Simulation summary

rev-vdW-DF2 gives C10H10AuN2Se8 (P-1) (remark: doubtful: the cell isn't fully relaxed) a volume of 15.0 Å³ per atom.
In the lab, CoFe (Pm-3m) shows a volume of 11.66 Å³/atom (diffraction). MEAM (force field) predicts that B2 CoFe (Pm-3m) has a volume of 11.7 Å³ per atom.
DFT-PBEsol predicts that AuCuFe₂O₄ (No. 187) (on the lattice of AgCuFe2O4) has a calculated band gap of 0.00 eV.
mBEEF predicts that SrHOBr (No. 186) has a mean electron mass of 0.40 electron masses.
hybrid DFT (HSE06) gives VRhTe (F-43m) (remark: doubtful) a calculated band gap of 0.47 eV.
MS-PBEl gives NbTi₂SSe₅ (No. 156) (+2% biaxial strain in the (0001) plane) a density of states within about 0.2 eV of the Fermi level of 0.425 states/eV per atom.
M06 gives BaSrY2O5 (P1) a calculated band gap of 5.35 eV.
Measurements on unstrained C10H10O2S2 (C2/c) find a volume of 10.54 Å³/atom (153 K, diffraction). r2SCAN+D3(BJ) predicts that C₁₀H₁₀O₂S₂ (No. 15) (+0.75% biaxial strain in the (010) plane) has a volume of 10.3 Å³ per atom.
HLE16 gives CuNbO₃ (No. 14) a mean electron mass of 1.80 electron masses.
In the lab, unstrained TaSe2 (P63/mmc) shows a volume of 21.58 Å³/atom (diffraction). HSE06+D3(BJ) gives TaSe₂ (No. 42) (+2% biaxial strain in the (010) plane) a volume of 21.5 Å³ per atom.
BEEF-vdW gives Na₂HgBr₄ (No. 65) a volume of 31.1 Å³ per atom.
evGW0@r2SCAN predicts that Ag₂InF₅ (No. 63) (+0.5% biaxial strain in the (010) plane) has a calculated band gap of 4.28 eV.
r2SCAN+D3(BJ) gives As₄Se₂S₃ (No. 15) (-1.2% uniaxial strain along [100]) a lattice constant a of 9.868 Å, a lattice constant b of 11.15 Å, a lattice constant c of 8.773 Å, a density of 4.034 g/cm³, a mean distance to the nearest neighbour of 2.297 Å and a shortest distance from Se to its first shell of neighbours of 2.358 Å.
BEEF-vdW gives Fe₃Co₂Al₃ (No. 160) (remark: doubtful: it includes the strain energy of another functional's geometry) an energy of formation of -0.33 eV per atom.
DFT (r2SCAN) gives TiMo₃Se₂Te₆ (No. 156) a density of states within about 0.4 eV of the Fermi level of 0.251 states/eV per atom.
r2SCAN+rVV10 predicts that GeBi2Te4 (R3m) (R3m order with 20% unlike pairs) has an energy relative to the R-3m order with 40% unlike pairs of 11.58 meV/atom.